AlSb (F-43m): calculated and measured properties

LO phonon: calculated: r²SCANh 339 cm⁻¹; PBE0 341 cm⁻¹; HSE06+D3 353 cm⁻¹; revPBE+D3 340 cm⁻¹; RPBE 316 cm⁻¹; HSEsol 343 cm⁻¹; r²SCAN+rVV10 336 cm⁻¹; r²SCAN0 346 cm⁻¹; LDA 333 cm⁻¹; PBE 321 cm⁻¹; BLYP 308 cm⁻¹; PBEsol 328 cm⁻¹; r2SCAN 334 cm⁻¹; HSE06 339 cm⁻¹ | measured: 344 cm⁻¹
Shear modulus: calculated: PET-OMat-S (machine-learned potential) 28.23 GPa; PBE 28.95 GPa; CHGNet 0.3.0+D3(BJ) (machine-learned potential) 1.69 GPa; HSE06 32.75 GPa; RPBE 28.9 GPa; r²SCAN0 35.1 GPa; SevenNet-l3i5 (machine-learned potential) 16.29 GPa; PBEsol 28.8 GPa; PW91 29.3 GPa; LDA 30.52 GPa; r2SCAN 32.49 GPa; PBE0 33.3 GPa; vdW-DF2 26.73 GPa; RPBE+D3 29.86 GPa | measured: 31.9 GPa; 33 GPa (polycrystal, 298 K); 31.1 GPa (zincblende, isotropic polycrystal average)
Longitudinal speed of sound: calculated: PBEsol 4.681 km/s; PET-OMat-S (machine-learned potential) 4.612 km/s; r2SCAN 4.867 km/s; AM05 4.69 km/s; RPBE+D3 4.717 km/s; PBE 4.64 km/s; PBE+D3 4.7 km/s; r²SCAN+D3(BJ) 4.888 km/s; BEEF-vdW 4.63 km/s; vdW-DF3-opt2 4.66 km/s; CHGNet 0.3.0+D3(BJ) (machine-learned potential) 3.629 km/s; r²SCAN+D3 4.88 km/s; vdW-DF2 4.472 km/s; rVV10 4.63 km/s | measured: 4.91 km/s; 4.85 km/s (298 K)
Pressure slope of the gap: calculated: r²SCAN+rVV10 -23.4 meV/GPa | measured: -16 meV/GPa (indirect, Gamma-X); -15 meV/GPa (indirect)
Thermal expansion at 300 K: calculated: fully quasi-harmonic phonons in HSE06 (with r²SCAN's k-mesh correction) 4.3 10⁻⁶/K; r²SCAN+rVV10, quasi-harmonic to first order, by r²SCAN with dispersion forces 4.3 10⁻⁶/K; PET-OMAD-S (machine-learned potential) 2.59 10⁻⁶/K; a learned potential, quasi-harmonic to first order, on a structure that the potential relaxed and DFT didn't 4.3 10⁻⁶/K; LDA 3.776 10⁻⁶/K; r²SCAN+rVV10, quasi-harmonic to first order 4.3 10⁻⁶/K; first-order quasi-harmonic phonons in HSE06 (with r²SCAN's k-mesh correction) 4.2 10⁻⁶/K; PBEsol 3.942 10⁻⁶/K; PBE 4.952 10⁻⁶/K; r²SCAN+rVV10 4.4 10⁻⁶/K | measured: 4.2 10⁻⁶/K (sphalerite, 300 K); 4.88 10⁻⁶/K (300 K)
Young's modulus: calculated: PBE0 83.6 GPa; vdW-DF3-opt2 73.8 GPa; optB86b-vdW 72.01 GPa; HSE06 82.29 GPa; r2SCAN 81.59 GPa; LDA 77.52 GPa; LAK 83.2 GPa; PBE 72.67 GPa; PW91 73.53 GPa; SCAN 82.1 GPa; PBEsol 73.35 GPa; PBE+D4 74.65 GPa; HSEsol 83.5 GPa; r²SCAN+rVV10 81 GPa | measured: 83 GPa (polycrystal, 298 K); 79.4 GPa (zincblende, isotropic polycrystal average)
Poisson's ratio: calculated: MACE-MPA-0+D3(BJ) (machine-learned potential) 0.319; LDA 0.27; vdW-DF-cx 0.271; PBE0 0.255; PBE+D3(BJ) 0.271; LAK 0.234; OFR2 0.269; RPBE 0.241; PBEsol 0.272; r2SCAN 0.257; HSE06 0.254; r²SCAN0 0.255; PW91 0.255; PBE 0.255 | measured: 0.26 (polycrystal, 298 K)
Bulk modulus: calculated: PBE0 56.8 GPa; r²SCAN+rVV10 57 GPa; HSE06 56 GPa; r2SCAN 55.93 GPa; RPBE+D3 52.78 GPa; PBE 49.5 GPa; LAK 52.2 GPa; LDA 56.38 GPa; the RPA on the bulk modulus (on r²SCAN's orbitals) 58.3 GPa; SOGGA11 55.34 GPa; PW91 49.95 GPa; CHGNet 0.3.0+D3(BJ) (machine-learned potential) 54.22 GPa; r²SCAN+D4 57.1 GPa; r²SCANh 57.4 GPa | measured: 58.2 GPa
C11: calculated: SevenNet-l3i5 (machine-learned potential) 61.77 GPa; MS2 85.4 GPa; LDA 84.41 GPa; PBE0 88.1 GPa; PET-MAD-S 1.6 (machine-learned potential) 73.93 GPa; vdW-DF3-opt2 78.3 GPa; PBEsol 80.7 GPa; PBE 76.7 GPa; HSEsol 89.6 GPa; rSCAN 86.54 GPa; HSE06 87.1 GPa; BEEF-vdW 75.2 GPa; PBEsol+D3(BJ) 84.14 GPa; PET-MAD-S 1.6+D3(BJ) (machine-learned potential) 74.95 GPa | measured: 87.69 GPa (single crystal, 298 K); 89.4 GPa (ZnS type, single crystal, adiabatic)
Formation energy: calculated: HSE06 -0.289 eV/atom; PBEsol -0.116 eV/atom; r2SCAN -0.27 eV/atom; HSE06+D3 -0.179 eV/atom; PET-OMat-S (machine-learned potential) -0.147 eV/atom; PBE -0.175 eV/atom; PBE0 -0.311 eV/atom; OFR2 -0.224 eV/atom; PET-MAD-S 1.6 (machine-learned potential) -0.264 eV/atom; rev-vdW-DF2 -0.183 eV/atom; HSEsol -0.262 eV/atom; PBE+SOC -0.162 eV/atom; LDA -0.198 eV/atom; SevenNet-0 (machine-learned potential) -0.185 eV/atom | measured: -12.44 kcal/mol, or -0.2697 eV/atom (formation enthalpy, sphalerite, 298 K, extrapolated from 800 K with constant ΔCp, solid-electrolyte emf); -50.4 kJ/mol, or -0.261 eV/atom (formation enthalpy, 298 K); -50.2 kJ/mol, or -0.26 eV/atom (formation enthalpy, zincblende, 300 K); -12.034 kcal/mol, or -0.26092 eV/atom (formation enthalpy, 298 K)